[r2SCAN] ZrRe2 (space group R-3m): ΔHf = -0.40 eV per atom
[r2SCAN+rVV10] rhombohedral Ga10Se13 (space group R3, No. 146): volume per atom = 27.2 A^3/atom
[r2SCAN+rVV10] monoclinic Cd31CmPTe23S8 (space group Cm, No. 8): energy relative to the most stable decomposition products = 34 meV atom⁻¹
[r2SCAN+rVV10] tellurite (tellurium dioxide): bulk modulus = 38 GPa [experiment: bulk modulus 51.3 GPa (orthorhombic)]
[r2SCAN] cubic ScTiC (space group F-43m, No. 216): calculated density = 3.79 g/cm³, energy relative to the most stable decomposition products = 85 meV atom⁻¹, E_coh = 6.06 eV per atom, N(EF) = 0.71 per eV per atom
[r2SCAN] rhombohedral Co18Ni14IrCu8Au2 (space group R-3m, No. 166): ΔHf = 0.04 eV per atom
[r2SCAN+U] monoclinic TlNi15AlSi7O32 (space group Cm, No. 8): bulk modulus = 212 GPa
[r2SCAN+rVV10] monoclinic LiGdHg7Zn7Se8S8 (space group Cm, No. 8) (remark: the magnetic order is undecided): net spin moment = 0.22 μ_B/atom
[r2SCAN+rVV10] orthorhombic Na2AgAs (space group Cmcm, No. 63): volume per atom = 22.3 A^3/atom [experiment: Na2AgAs (C2221): volume 22.60 Å³/atom (diffraction)]
[r2SCAN, with faces that a learned potential relaxed and DFT didn't] La3Nb3O11 (space group Pnnn): E_form of a 5 nm particle from MLFF-relaxed slabs not re-relaxed in DFT = -3.160 eV per atom
[r2SCAN+rVV10] trigonal GaMo3Te3 (space group P-3, No. 147): calculated density = 7.29 g/cm³, energy relative to the most stable decomposition products = 85 meV atom⁻¹, E_coh = 4.28 eV per atom
[r2SCAN] monoclinic LiMgZrTaN4(001) surface (space group C2, No. 5): surface energy per unit area = 1.42 J/m^2
[r2SCAN+rVV10] monoclinic Sc4GeTe4 (space group P21/m, No. 11): mean specific surface energy of the Wulff polyhedron = 0.46 J/m^2, relative area of the most exposed facet family in the Wulff construction = 54 %, equilibrium crystal shape (ECS) flatness = 2.28, degree of elongation of the equilibrium particle shape = 1.19, sphericity Ψ of the equilibrium particle shape = 0.76, E_f of a 5 nm nanoparticle = -1.170 eV per atom
[r2SCAN] Ti4GeSi3 (space group P21/m): calculated density = 4.81 g/cm³, energy relative to the most stable decomposition products = 14 meV atom⁻¹, E_coh = 5.33 eV per atom, N(EF) = 0.23 per eV per atom
[HSE06] KB4C2N3 (space group Amm2): theoretical direct band gap = 2.65 eV
[r2SCAN+rVV10] rhombohedral HgGaSbTe (space group R3m, No. 160): ΔHf = -0.18 eV per atom